{"formula": "ZrPtGe", "sg": "F-43m, no. 216", "xc": "PBEsol", "density [g cm⁻³]": 10.33, "mean distance to the closest neighbouring atom [angstrom]": 2.656, "lattice parameter a [angstrom]": 6.133, "mean bond length between the Zr site and its 4 nearest neighbours [angstrom]": 2.656}
{"formula": "Ca3Pb", "sg": "Pm-3m", "case": "-1% biaxial strain in the (110) plane", "xc": "r2SCAN", "density [g cm⁻³]": 4.304, "mean distance to the closest neighbouring atom [angstrom]": 3.533, "minimum distance from Ca to its nearest neighbors [angstrom]": 3.533, "longest center-to-vertex distance in the Ca coordination polyhedron [angstrom]": 3.579, "lattice strain Δd/d_0 of the (110) planes [%]": 0.289}
{"formula": "sodium tetrachloroindate", "sg": "C2/m, no. 12", "xc": "PBE+D3(BJ)", "density [g cm⁻³]": 3.030, "mean distance to the closest neighbouring atom [angstrom]": 2.566, "lattice parameter a [angstrom]": 11.86, "b [angstrom]": 3.857, "length of lattice vector c [angstrom]": 6.875, "lattice parameter β (conventional cell) [degrees]": 103.0}
{"formula": "NaBiNb2O6", "sg": "Fm-3m", "xc": "r2SCAN", "density [g cm⁻³]": 6.634, "mean distance to the closest neighbouring atom [angstrom]": 2.169, "lattice parameter a [angstrom]": 8.012, "mean bond length between the Nb site and its 6 nearest neighbours [angstrom]": 2.003}
{"formula": "AuInSn", "sg": "F-43m", "xc": "PBEsol", "density [g cm⁻³]": 9.943, "mean distance to the closest neighbouring atom [angstrom]": 2.858, "lattice parameter a [angstrom]": 6.601, "mean bond length between the Au site and its 8 nearest neighbours [angstrom]": 2.858}
{"formula": "LuCuPF", "sg": "R3m, no. 160", "xc": "PBE", "density [g cm⁻³]": 7.650, "mean distance to the closest neighbouring atom [angstrom]": 2.308, "lattice parameter a [angstrom]": 3.933, "length of lattice vector c [angstrom]": 14.03, "mean bond length between the Cu site and its 4 nearest neighbours [angstrom]": 2.350}
{"formula": "B2 MnNi", "xc": "PBEsol", "density [g cm⁻³]": 7.991, "mean distance to the closest neighbouring atom [angstrom]": 2.485, "lattice parameter a [angstrom]": 2.869, "mean bond length between the Mn site and its 8 nearest neighbours [angstrom]": 2.485, "expt.": "a = 2.98 Å (diffraction)"}
{"formula": "zirconium orthogermanate", "sg": "P4/nbm, no. 125", "xc": "PBEsol", "density [g cm⁻³]": 6.148, "mean distance to the closest neighbouring atom [angstrom]": 1.870, "lattice parameter a [angstrom]": 5.111, "length of lattice vector c [angstrom]": 4.711, "mean bond length between the Zr site and its 6 nearest neighbours [angstrom]": 2.194}
{"formula": "LiCu2", "sg": "P-3m1, no. 164", "xc": "PBEsol", "density [g cm⁻³]": 6.303, "mean distance to the closest neighbouring atom [angstrom]": 2.525, "lattice parameter a [angstrom]": 2.525, "length of lattice vector c [angstrom]": 6.397, "mean bond length between the Cu site and its 12 nearest neighbours [angstrom]": 2.550}
{"formula": "Au2VCS", "sg": "P-6m2, no. 187", "xc": "PBE", "density [g cm⁻³]": 9.437, "mean distance to the closest neighbouring atom [angstrom]": 2.362, "lattice parameter a [angstrom]": 3.311, "mean bond length between the Au site and its 4 nearest neighbours [angstrom]": 2.672}
{"formula": "CoNi2Sn6", "sg": "I4/mmm, no. 139", "xc": "PBEsol", "density [g cm⁻³]": 8.422, "mean distance to the closest neighbouring atom [angstrom]": 2.657, "lattice parameter a [angstrom]": 4.356, "length of lattice vector c [angstrom]": 18.47, "average first-shell bond length around the Sn site [angstrom]": 2.871}
{"formula": "Ta2S5", "sg": "Pbam, no. 55", "xc": "PBE", "density [g cm⁻³]": 4.520, "mean distance to the closest neighbouring atom [angstrom]": 2.305, "lattice parameter a [angstrom]": 6.178, "b [angstrom]": 15.45, "length of lattice vector c [angstrom]": 4.021, "shortest interatomic distance involving Ta [angstrom]": 2.264}